DFT results

inverse Heusler Fe2CoSi, +0.75% (001) biaxial strain | r²SCAN | magnetization M: 1.33 μB/atom; vs measured: unstrained Fe2CoSi (inverse Heusler Xa (Hg2CuTi type), F-43m): saturation moment per atom = 1.248 μB
Rb2AgAsF6 (Fm-3m, #225), using the Rb2NaAsF6 cell parameters | DD-r2SCANH | calculated E_gap: 5.33 eV
TiTeSe2S2 (P-1), +3.6% biaxial strain in the (100) plane | HSE06+D3(BJ) | calculated E_gap: 0.59 eV
ordered Hf0.5Ti0.5Nb4 (Cmmm, #65) | r²SCAN | DOS within ~0.2 eV of EF: 1.496 states/eV per atom
SnGeBi2Te5 (R3m, #160), +2.4% strain applied along the [1-100] axis | r2SCAN+rVV10 | minimum optical phonon frequency ω_min at the Γ point (imaginary modes negative): 24.06 cm⁻¹
Ca2ScO3 (Immm) | HSE | E_f: -2.91 eV/atom
Sc8Zr2ZnIn (I4/mmm, #139) | r²SCAN | volume per atom: 23.2 Å^3/atom
MgZn2WAs4 (I-42m, #121) | r²SCAN | E_f: -0.10 eV/atom
NbPt (P4/mmm, #123), using the NbRh cell parameters | r²SCAN (remark: without LO-TO splitting) | highest optical phonon frequency at Γ: 221 cm⁻¹
HfPtS3Te (P3m1, #156) | r2SCAN+D3(BJ) | volume per atom: 22.8 Å^3/atom
BaFeO3 (Pm-3m), -0.75% biaxial strain in the (001) plane | PET-OMat-S (machine-learned potential) | minimum optical phonon frequency ω_min at the Γ point (imaginary modes negative): 167.6 cm⁻¹
GdPdSb (F-43m) | HSE | maximum site-projected spin moment: 7.041 Bohr magnetons